Computed values

## Sr2HfZrO6 (I4/m), -2% biaxial strain in the (110) plane
GGA-PBE results
calculated band-gap energy: 3.9 eV

## trigonal NbS$_{2}$Se$_{2}$Sn (P3m1, no. 156)
LDA results
calculated band-gap energy: 0.0 eV

## calcite-type indium orthoborate (R$\bar{3}$c, no. 167)
HSE06@PBE results
calculated band-gap energy: 4.7 eV
expt.: band gap 5.3 eV (calcite type, powder)

## Cu7Zn (P2/m), +1.6% biaxial strain in the (001) plane, other dimensions held
PBE+D3(BJ) results
calculated band-gap energy: 0.0 eV

## rhombohedral Bi$_{2}$Pd$_{3}$S$_{2}$ (R$\bar{3}$m, no. 166)
GGA-PBE results
calculated band-gap energy: 0.0 eV

## monoclinic AgIn$_{5}$Te$_{8}$ (C2, no. 5), pressure: 2 GPa
GGA-PBEsol results
remark: doubtful: the gap is so narrow that the bands may be crossed or inverted
calculated band-gap energy: 0.1 eV
expt.: AgIn5Te8 (alloy, I-42m) at ambient pressure: band gap 0.99 eV (UV-vis absorption)

## trigonal Bi$_{2}$Cd$_{2}$Te$_{5}$ (P$\bar{3}$m1, no. 164)
rSCAN results
calculated band-gap energy: 0.0 eV

## orthorhombic BrCl$_{4}$Li$_{5}$ (Immm, no. 71), pressure: 5 GPa
revPBE results
calculated band-gap energy: 6.5 eV